DFT results

compound & space group & experiment & method & cell volume per atom [Å³/atom] \\
\hline
hexagonal Laves phase ZrAl2 & - & - & r2SCAN meta-GGA & 17.6 \\
K2NaYF6 & Fm-3m, #225 & - & r2SCAN meta-GGA & 16.6 \\
NbMoN & P4/nmm & - & r2SCAN meta-GGA & 12.4 \\
SrZnB2O5 & Pc, #7 & - & GGA-PBE & 13.1 \\
β-BaZn2As2 & - & BaZn2As2 (Pnma): volume = 23.19 Å³/atom (diffraction) & GGA-PBE & 23.5 \\
Sc3Sn & Pm-3m, #221 & - & r2SCAN meta-GGA & 23.0 \\
K4CaU3O12 & Im-3m & volume = 15.76 Å³/atom (diffraction) & GGA-PBE & 16.3 \\
TmWIr8 & P4/m, #83 & - & r2SCAN meta-GGA & 15.2 \\